Crystal	Symmetry	System	Theory	Result	measured
orthorhombic SrPbO3	Pnma	-	DFT-HSE06	calculated minimum direct band gap 1.43 eV	band gap 1.76 eV (optical)
Ag8Cd4CoSn3Se12S4	Cm, #8	-	r²SCAN+rVV10	B0 54 GPa	-
gold indium telluride AuInTe2	I-42m, #121	-	r²SCAN+rVV10	calculated minimum direct band gap 1.45 eV	-
Ag2BeSiS4	Pc, #7	-	r²SCAN+rVV10	formation energy -0.65 eV/atom	-
LaAgOSe	P4/nmm, #129	-	DFT-HSE06	calculated minimum direct band gap 2.22 eV	-
Mn-Al compound Mn3Al5	P4/mmm, #123	-	DFT-r2SCAN	B0 111 GPa	-
Zr-Zn compound Zr2Zn	I4/mmm, #139	(102) surface	DFT-r2SCAN	surface formation energy 1.83 J/m²	-
CuIn12V3O28	Imm2	-	DFT-r2SCAN	B0 168 GPa	-